Calculated properties

| compound | symmetry | method | result | observed |
|---|---|---|---|---|
| AlCdSbS | R3m | r2SCAN and r2SCAN+rVV10 | electronic permittivity 7.62; ionic permittivity 3.00; refractive index 2.76; birefringence 0.041; reflectance below the gap 0.219; electronic polarisability 17.7 Å³ per formula unit | - |
| Sr2Pt(OH)8 | P21/c | r2SCAN | electronic permittivity 3.13; ionic permittivity 4.92; refractive index 1.77; birefringence 0.029; reflectance below the gap 0.077; electronic polarisability 18.0 Å³ per formula unit | - |
| CuZnF5 | P21/c | HSE06 | electronic permittivity 3.21; refractive index 1.79; birefringence 0.060; reflectance below the gap 0.080; electronic polarisability 8.16 Å³ per formula unit | - |
| PdFeZr₂Sb₂ | I-42d | HSE06 | electronic permittivity 17.0; refractive index 4.13; birefringence 0.022; reflectance below the gap 0.372; electronic polarisability 24.2 Å³ per formula unit | - |
| MgSr₂S₃ | Pnma | HSE06 | electronic permittivity 4.31; refractive index 2.08; birefringence 0.022; reflectance below the gap 0.123; electronic polarisability 18.5 Å³ per formula unit | - |
| ReK₃ClF₆ | P4/mbm | HSE06 | electronic permittivity 2.15; refractive index 1.47; birefringence 0.022; reflectance below the gap 0.036; electronic polarisability 13.3 Å³ per formula unit | - |
| TiSn(BO3)2 | R-3 | HSE06 | electronic permittivity 4.74; refractive index 2.18; birefringence 0.067; reflectance below the gap 0.137; electronic polarisability 14.7 Å³ per formula unit | - |
| SrCaFeP₂O₈ | P-1 | r2SCAN+U and HSE06 | electronic permittivity 2.81; ionic permittivity 5.82; refractive index 1.67; birefringence 0.028; reflectance below the gap 0.064; electronic polarisability 14.8 Å³ per formula unit | - |
| SmK₂P₂S₇ | C2 | HSE06 | electronic permittivity 3.97; refractive index 1.99; birefringence 0.270; reflectance below the gap 0.110; electronic polarisability 37.1 Å³ per formula unit | - |
| Bi₂Ni₄Zr₃Sb₂ | I-42m | r2SCAN | electronic permittivity 19.0; ionic permittivity 3.98; refractive index 4.36; birefringence 0.002; reflectance below the gap 0.393; electronic polarisability 46.8 Å³ per formula unit | - |
| WMnMg₂O₆ | R3 | HSE06 | electronic permittivity 4.25; refractive index 2.06; birefringence 0.012; reflectance below the gap 0.120; electronic polarisability 13.5 Å³ per formula unit | - |
| PtBa₂H₆ | Cmce | HSE06 | electronic permittivity 5.25; refractive index 2.29; birefringence 0.263; reflectance below the gap 0.154; electronic polarisability 18.2 Å³ per formula unit | - |
| RhSF | P3m1 | r2SCAN and r2SCAN+rVV10 | electronic permittivity 8.77; ionic permittivity 4.52; refractive index 2.96; birefringence 1.320; reflectance below the gap 0.245; electronic polarisability 7.71 Å³ per formula unit | - |
| Cu₆La₂Ba₄O₁₃ | Fmmm | r2SCAN and HSE06 | electronic permittivity 4.85; ionic permittivity 10.9; refractive index 2.20; birefringence 0.204; reflectance below the gap 0.141; electronic polarisability 49.0 Å³ per formula unit | - |
| LuWO4 | P2/c | r2SCAN+U and HSE06 | electronic permittivity 4.60; ionic permittivity 13.3; refractive index 2.15; birefringence 0.089; reflectance below the gap 0.133; electronic polarisability 9.21 Å³ per formula unit | - |
| CrMnCa₂N₄ | Pmmn | HSE06 | electronic permittivity 7.98; refractive index 2.82; birefringence 0.480; reflectance below the gap 0.228; electronic polarisability 17.7 Å³ per formula unit | - |
| Fe3(O2)4(PO4)2 | P-1 | HSE06 | electronic permittivity 2.70; refractive index 1.64; birefringence 0.225; reflectance below the gap 0.059; electronic polarisability 24.7 Å³ per formula unit | - |
| Mg₃Ba₂H₁₀ | C2/m | HSE06 | electronic permittivity 4.06; refractive index 2.02; birefringence 0.025; reflectance below the gap 0.113; electronic polarisability 22.9 Å³ per formula unit | - |
| InTlS₂ | R-3m | HSE06 | electronic permittivity 8.33; refractive index 2.89; birefringence 0.341; reflectance below the gap 0.235; electronic polarisability 16.4 Å³ per formula unit | InTlS2 (C2/c): electronic permittivity 6.55 (in the basal plane, 300 K, Wemple-DiDomenico fit to the visible and near-infrared index), refractive index 2.56 (in the basal plane, 300 K, Wemple-DiDomenico fit to the index from reflection and transmission) |
| Ba(OH)Cl | Pnma | HSE06 | electronic permittivity 3.03; refractive index 1.74; birefringence 0.014; reflectance below the gap 0.073; electronic polarisability 7.00 Å³ per formula unit | - |
| C₁₀H₁₀LiNO₃ | C2 | HSE06 | electronic permittivity 2.83; refractive index 1.68; birefringence 0.221; reflectance below the gap 0.064; electronic polarisability 20.5 Å³ per formula unit | - |
| Bi2Te3 | R3m | HSE06 | electronic permittivity 18.3; refractive index 4.28; birefringence 0.708; reflectance below the gap 0.386; electronic polarisability 36.1 Å³ per formula unit | Bi2Te3 (R-3m): refractive index 9.2; Bi2Te3 (phase not stated): electronic permittivity 85 (in the basal plane, 15 K, infrared reflectance) |
| RbFeCl₃·2H₂O | Pcca | HSE06 | electronic permittivity 2.66; refractive index 1.63; birefringence 0.095; reflectance below the gap 0.058; electronic polarisability 14.8 Å³ per formula unit | - |
| alpha-Cr₂SrO₄ | - | r2SCAN+U and HSE06 | electronic permittivity 3.94; ionic permittivity 5.62; refractive index 1.98; birefringence 0.190; reflectance below the gap 0.109; electronic polarisability 10.4 Å³ per formula unit | - |